Simulation summary

Formula & Space group & System & Theory & Computed smallest direct gap [eV] & measured \\
\hline
monoclinic Ga4 S1 Se2 Te1 & Cm & biaxially strained by +2.4% in the (001) plane, cell otherwise fixed & HSE06@PBE & 1.345 & - \\
hexagonal Al2 Se1 Te1 & P-6m2 & [11-20]–[0001] shear strain: +4.5% & DFT (LDA) & 0.999 & - \\
orthorhombic silicon dioxide (SiO2) & Pna21 & - & vdW-DF2 & 5.612 & SiO2 (P42/mnm): optical gap = 8.75 eV (single crystal, 290 K, optical absorption threshold) \\
NaCl-type gallium(III) nitride & - & - & PBE0@PBE & 4.585 & GaN (wurtzite, P63mc): band gap = 3.4 eV (optical) \\